We ran r2SCAN0 on Al₃P₂Sb (#156) (-2.4% uniaxial strain along [11-20], other dimensions held) and found that its computed band gap is 1.36 eV. When CdO (F-43m) is calculated with DFT (PBEsol), the highest zone-centre vibration of the computed cell is 456.7 cm⁻¹. We ran AM05 on KCu2VO4 (I-42m) and found that its volume is 12.6 Å³ per atom. When Co₂Fe₃Zr (#44) is calculated with PBEsol+SOC, the net magnetic moment is 1.58 μB per atom. When Ti3Pt2Si (P4/mmm) is calculated with r2SCAN meta-GGA, the lowest optical phonon at the zone centre (negative if imaginary) is 65.98 cm⁻¹. We ran r2SCAN meta-GGA on AlMnNi (#129) and found that its volume is 11.3 Å³ per atom. When LiNOSi (#59) is calculated with DFT (PBEsol) (remark: without LO-TO splitting), the highest zone-center phonon frequency is 832 cm⁻¹. We ran GFN1-xTB (tight binding) on wurtzite indium nitride and found that its lowest optical phonon at the zone centre (negative if imaginary) is 67.90 cm⁻¹. We ran vdW-DF-cx on Mn2FeZn (P4/mmm) and found that its volume is 11.7 Å³ per atom. We ran r2SCAN meta-GGA on TaNO (C2/m) (+2.4% biaxial strain in the (100) plane, other dimensions held) (remark: without LO-TO splitting) and found that its highest zone-center phonon frequency is 924 cm⁻¹. When unstrained TaNO (P21/c) is measured, the highest zone-centre phonon is 835 cm⁻¹ (powder, Raman at ambient conditions). When CdCl₆CsSc (#149) is calculated with HSE06 hybrid DFT, the lowest optical phonon at the zone centre (negative if imaginary) is 43.80 cm⁻¹. We ran LDA (VWN) on HfN₄Zr₃ (#25) and found that its computed band gap is 0.00 eV. We ran PET-OMat-S (machine-learned potential) on RhTiZr₂ (#123) and found that its bulk modulus is 121 GPa. We ran MVS on CeNaS₂ (#166) and found that its net magnetic moment is 0.25 μB per atom. When Cd3HgBe2Te6 (P3m1) is calculated with HSE06 hybrid DFT, the density is 5.922 g/cm³, the mean distance to the nearest neighbour is 2.639 Å, the lattice constant a is 4.411 Å, the lattice constant c is 21.99 Å and the mean distance from the Be site to its 4 nearest neighbours is 2.583 Å. We ran DFT (PBEsol) on In4PAsSb2 (I-4) and found that its volume is 30.4 Å³ per atom. When GeSi₄Sn₃ (#35) (+3% biaxial strain in the (001) plane) is calculated with GFN1-xTB (tight binding), the energy relative to the unstrained cell is 31.34 meV/atom and the mean in-plane stress, positive in tension is 2.473 GPa. We ran DFT (PBEsol) on Pd₇Ti (#139) (+1.2% biaxial strain in the (100) plane) and found that its density of states within about 0.2 eV of the Fermi level is 0.853 states/eV per atom, its energy relative to the unstrained cell is 2.246 meV/atom and its mean in-plane stress, positive in tension is 2.242 GPa. When AlAu₂CaS₄ (#121) is calculated with r2SCAN meta-GGA, the density of states within about 0.2 eV of the Fermi level is 0.264 states/eV per atom. When ScInN2 (P4/nmm) is calculated with TPSSh, the computed smallest direct gap is 1.353 eV. When Al₂Bi₂Ga₃Sb₃ (#5) is calculated with r2SCAN+D4, the volume is 29.9 Å³ per atom. We ran PET-OMat-S (machine-learned potential) on Al₂In₂N₇Sc₃ (#166) (+2% biaxial strain in the (0001) plane) and found that its lowest optical phonon at the zone centre (negative if imaginary) is 69.32 cm⁻¹. We ran HSE06 hybrid DFT on AlC₂MgTi₄ (#187) (on the lattice of MgV4AlC2) and found that its computed band gap is 0.00 eV. We ran AM05 on Cr₂Ir (#227) and found that its density of states within about 0.2 eV of the Fermi level is 0.731 states/eV per atom. We ran r2SCAN meta-GGA on Cu₅Ge (#155) and found that its lattice constant a is 4.455 Å, its lattice constant c is 12.57 Å, its density is 8.998 g/cm³ and its mean distance to the nearest neighbour is 2.565 Å. When LaLuO₈V₂ (#119) (+1% biaxial strain in the (001) plane, other dimensions held) is calculated with HSE06 hybrid DFT, the computed smallest direct gap is 4.636 eV, the energy relative to the unstrained cell is 2.166 meV/atom and the mean in-plane stress, positive in tension is 2.407 GPa. We ran HSE06 hybrid DFT on AsGaIn₄Sb₄ (#44) (at 6 GPa) and found that its computed smallest direct gap is 0.711 eV. When Fr₂I₅MoO (#107) is calculated with DFT (PBEsol) (remark: not the ground state; doubtful: the gap is so narrow that the bands may be inverted), the hole mass (harmonic mean over directions) is 2.130 m_e. We ran HSE06 hybrid DFT on CCr₂Ge₂La (#123) (remark: doubtful: the cells may be in different spin or electronic states, so their differences needn't come from the stated change) and found that its highest zone-centre vibration of the computed cell is 542.8 cm⁻¹. When C₂NTi₃ (#164) (+1.6% uniaxial strain along [1-100]) is calculated with r2SCAN meta-GGA, the density of states within about 0.2 eV of the Fermi level is 0.223 states/eV per atom, the energy relative to the unstrained cell is 3.871 meV/atom and the uniaxial stress, positive in tension is 7.807 GPa. When Ba2HfOS3 (Immm) is calculated with DFT (PBEsol), the volume is 23.5 Å³ per atom. When Pt (Fm-3m) is calculated with DFT (PBEsol), the mean linear thermal expansion coefficient at 300 K is 8.260 10⁻⁶/K and the mean Grüneisen parameter at 300 K is 2.572. Experimentally, Pt (Fm-3m) has a linear thermal expansion coefficient of 8.9 10⁻⁶/K (298 K, bulk) and a Grüneisen parameter of 2.54 (derived from expansion, compressibility and heat capacity).